Compound	Symmetry	Case	Method	Remark	Highest optical phonon frequency at Γ [cm^-1]	expt.
2H-GaS	-	+4.5% biaxial strain in the (0001) plane, other dimensions held	PET-OMAD-S+D3(BJ) (machine-learned potential)	without LO-TO splitting	335	unstrained GaS (layered hexagonal, P63/mmc): highest zone-centre phonon 359 cm⁻¹ (Raman spectroscopy)
Al2PAs	No. 156	+3% uniaxial strain along [0001]	DFT-LDA	without LO-TO splitting	443	-
InSr	No. 221	-	MACE-MPA-0 (machine-learned potential)	without LO-TO splitting	105	-
1T-TiSe2	No. 164	at 4 GPa	vdW-DF-C09	without LO-TO splitting	327	-
Ni4Ta3	No. 148	-	PET-OMat-S (machine-learned potential)	without LO-TO splitting	242	-
MgCdSn2O6	R3	-	DFT (PBE)	without LO-TO splitting	589	-
rock-salt ScN	Fm-3m	+1.5% uniaxial strain along [001], other dimensions held	PET-MAD-S 1.6 (machine-learned potential)	without LO-TO splitting	366	ScN (Fm-3m): highest zone-centre phonon 340.7 cm⁻¹ (film, spectroscopic ellipsometry)
InGaBN3	No. 156	-	PET-OMAD-S (machine-learned potential)	without LO-TO splitting	1176	-